Formula  Space group  System  Method  Result  experimental value
hcp In  P63/mmc  Sn substituting for In, 1 in 36  r2SCAN meta-GGA  cell length a 3.347 Å; cell parameter along the c axis 5.451 Å; average distance from the dopant site to its 12 nearest neighbors 3.339 Å; change in average atomic volume 0.044 %  -
hexagonal titanium molybdenum silicide TiMoSi2  P-6m2, No. 187  -  DFT (PBEsol)  cell length a 2.925 Å; cell parameter along the c axis 7.865 Å; D_calc 5.699 g/cc; mean NN distance 2.571 Å; separation of the closest pair of atoms 2.550 Å  -
tetragonal GaSn intermetallic  I-4m2, No. 119  zinc-for-tin substitution, 1 out of 16  DFT (PBE)  cell length a 5.520 Å; cell parameter along the c axis 3.117 Å; average distance from the dopant site to its 6 nearest neighbors 2.794 Å; change in average atomic volume -0.993 %  -
trigonal ordered W0.5Mo0.5S1.5Se0.5  P3m1, No. 156  iron-for-molybdenum substitution, 1 out of 4  PBE+D3(BJ)  cell length a 3.184 Å; cell parameter along the c axis 12.19 Å; average distance from the dopant site to its 6 nearest neighbors 2.334 Å; change in average atomic volume -0.488 %  -
3C-SiC  F-43m  B substituting for Si, 1 in 27  DFT (PBE)  cell length a 4.362 Å; average distance from the dopant site to its 4 nearest neighbors 1.766 Å; change in average atomic volume -1.202 %  -
SnSiC2  R3m  -  DFT (PBEsol)  cell length a 3.322 Å; cell parameter along the c axis 16.38 Å; D_calc 5.434 g/cc; mean NN distance 1.950 Å; average distance from Sn to its 4 nearest neighbors 2.122 Å  -
face-centered cubic elemental ruthenium  -  -  r2SCAN meta-GGA  cell length a 3.784 Å  -
orthorhombic Nb1 P1 S1  Immm, No. 71  -  DFT (PBE)  cell length a 3.452 Å; cell parameter along the b axis 4.728 Å; cell parameter along the c axis 11.99 Å; D_calc 5.294 g/cc; mean NN distance 2.478 Å; separation of the closest pair of atoms 2.247 Å  a = 3.438, b = 4.725, c = 11.88 Å (diffraction, on the paper's own axes), density = 5.29 g/cm³ (powder)